Computed values

[HSE06 hybrid DFT] B1 calcium selenide: calculated band gap = 3.00 eV [lab value: band gap = 3.85 eV (NaCl structure, 2 K, indirect, X-Gamma)]
[r²SCAN+rVV10] magnesium selenide (I4/m, tetragonal): calculated band gap = 2.31 eV [lab value: MgSe (zinc blende, F-43m): band gap = 4.05 eV (300 K)]
[r2SCAN meta-GGA] Hf-Al compound HfAl (P4/mmm, tetragonal): ΔEf = -0.39 eV/atom [lab value: HfAl (Cmcm): formation enthalpy = -79.79 kJ/mol (direct synthesis calorimetry)]
[r2SCAN meta-GGA] TiV2WO10 (titanium vanadium tungsten oxide) (Pc, monoclinic): calculated band gap = 2.32 eV
[r²SCAN+rVV10] LiBiS2 (R-3m): volumetric mass density = 5.49 g cm⁻³, energy relative to competing phases = -10 meV per atom, cohesive energy per atom = 3.44 eV/atom
[r2SCAN meta-GGA] ZGP (Pna21, orthorhombic): magnetic moment per atom = 0.00 μB per atom
[DFT (PBEsol)] Mo5OsSi12 (molybdenum osmium silicide) (C2/m, monoclinic), compare: mixture: V_PBEsol = 13.20 Å³ per atom, PBEsol formation enthalpy ΔHf at 0 K = -0.535 eV/atom
[r²SCAN+rVV10] ordered Cd0.25Zn0.75Te (P-43m, cubic): volume = 29.7 Å³ per atom